{"formula": "ScRuIn", "sg": "I4mm", "xc": "r2SCAN+D3(BJ)", "remark": "doubtful: the gap is so narrow that the bands may be inverted", "m_h* (harmonic average over directions) [m_e]": 0.378}
{"formula": "Zr3Pt4Si4", "sg": "Immm, No. 71", "case": "neutral boron interstitial, 33-atom supercell", "xc": "DFT-r2SCAN", "DOS near E_F (about ±0.4 eV) [states/eV per atom]": 0.327}
{"formula": "A15 Mo3Pt", "sg": "Pm-3n", "xc": "SCAN+rVV10", "DOS near E_F (about ±0.4 eV) [states/eV per atom]": 1.005}
{"formula": "molybdenum mononitride (MoN)", "sg": "Cmcm, No. 63", "xc": "DFT-r2SCAN", "average volume per atom [Å3/atom]": 10.0, "observed": "MoN (P63mc): volume = 10.01 Å³/atom (diffraction)"}
{"formula": "ZrNbZn6", "sg": "P4/mmm, No. 123", "case": "neutral zirconium vacancy, vs. pure elements, 32 atoms/cell", "xc": "TM", "remark": "doubtful: it includes the strain energy of another functional's geometry", "defect formation energy [eV]": 3.42}
{"formula": "Ru2Ni3AlSi4", "sg": "Cmmm, No. 65", "xc": "DFT-r2SCAN", "theoretical bandgap [eV]": 0.00}
{"formula": "W5Cr3N8", "sg": "P3m1, No. 156", "xc": "DFT-PBEsol", "DOS near E_F (about ±0.4 eV) [states/eV per atom]": 0.530, "degree of spin polarisation around E_F [%]": 20.42, "maximum atom-resolved spin moment [μ_B]": 1.495}
{"formula": "12H-cadmium iodide", "sg": "P-3m1, No. 164", "case": "free-standing 2D crystal, 1-layer slab", "xc": "PET-MAD-S 1.6+D3(BJ) (machine-learned potential)", "heat of formation [eV per atom]": -0.89}